r2SCAN+rVV10 run on CsTc₃Te₃ (Immm, No. 71) (remark: the magnetic order is undecided) finished: largest atomic moment = 1.03 μB, magnetisation = 0.00 T, size of the spin polarisation at Fermi level = 0.0 %, lead of parallel spins over the best other order = -1 meV per magnetic atom
r²SCAN run on Cu₂FeK₃O₄ (P4₂/n, No. 86) finished: largest atomic moment = 3.68 μB, magnetisation = 0.00 T, lead of parallel spins over the best other order = -5 meV per magnetic atom
r2SCAN+D4 run on I₅NbZr (P1, No. 1) finished: largest atomic moment = 0.81 μB, magnetisation = 0.00 T, lead of parallel spins over the best other order = -1 meV per magnetic atom
r2SCAN+U run on Fe₂GeMnO₆ (R3, No. 146) finished: largest atomic moment = 4.11 μB, magnetisation = 0.57 T, lead of parallel spins over the best other order = -117 meV per magnetic atom
PBE run on CGd₄O₄ (R3̄m, No. 166) finished: largest atomic moment = 6.86 μB, magnetisation = 0.00 T, lead of parallel spins over the best other order = -4.4 meV per magnetic atom
r²SCAN run on Ge₃Mn₅N₈ (P222₁, No. 17) finished: largest atomic moment = 3.77 μB, magnetisation = 0.19 T, size of the spin polarisation at Fermi level = 100 %, lead of parallel spins over the best other order = -265 meV per magnetic atom
r²SCAN run on copper(II) chloride (CuCl₂) (Pbca, No. 61) (remark: the magnetic order is undecided) finished: largest atomic moment = 0.58 μB, magnetisation = 0.00 T, lead of parallel spins over the best other order = -1 meV per magnetic atom; vs experiment: CuCl2 (monoclinic layered, C2/m): ordered moment 0.5 μB (for Cu, 2 K, neutron powder diffraction)
r²SCAN run on B₂EuF₂O₃ (P2₁/c, No. 14) (remark: the magnetic order is undecided) finished: largest atomic moment = 6.77 μB, magnetisation = 1.03 T, lead of parallel spins over the best other order = -1 meV per magnetic atom
r2SCAN+U run on Fe₂K₂O₁₀Sn₃ (R3, No. 146) finished: largest atomic moment = 3.69 μB, magnetisation = 0.00 T, lead of parallel spins over the best other order = -111 meV per magnetic atom
r2SCAN+U run on Al₂CoNiO₆ (R3, No. 146) finished: largest atomic moment = 1.62 μB, magnetisation = 0.00 T, lead of parallel spins over the best other order = -16 meV per magnetic atom
r²SCAN run on CoCr2Se4 (C2/m) finished: largest atomic moment = 2.81 μB, magnetisation = 0.00 T, lead of parallel spins over the best other order = -44 meV per magnetic atom
r²SCAN run on Ce2IrPt4Si3 (Ibam) finished: largest atomic moment = 0.85 μB, magnetisation = 0.00 T, size of the spin polarisation at Fermi level = 0.0 %, lead of parallel spins over the best other order = -6 meV per magnetic atom